SevenNet-0 (machine-learned potential) gives VAs [I4$_{1}$md] an atomic volume of 15.4 Å3/atom. DFT (PBEsol) gives VMnCoPt [Pmmm] (remark: doubtful) an atomic volume of 12.1 Å3/atom. DFT (PBEsol) gives LaY$_{3}$Si$_{4}$ [Pm] (Amm2 chemical order, 39% hetero-pairs) an atomic volume of 22.0 Å3/atom. SCAN predicts that TiC [P6$_{3}$/mmc] (at 2 GPa) has an atomic volume of 10.6 Å3/atom. When TiC (Fm-3m) at ambient pressure is measured, the volume is 10.13 Å³/atom (diffraction). r2SCAN meta-GGA gives Ag8Li [P-3m1] (-1.5% uniaxial strain along [0001]) an atomic volume of 16.9 Å3/atom. SCAN predicts that TiPt2Al [P4/mmm] (-3% biaxial strain in the (001) plane) has an atomic volume of 13.9 Å3/atom. HSE12s predicts that RuAl$_{2}$ [Fm$\bar{3}$m] has an atomic volume of 16.1 Å3/atom. r2SCAN+rVV10 predicts that C16H20Te2 [P-1] has an atomic volume of 10.1 Å3/atom.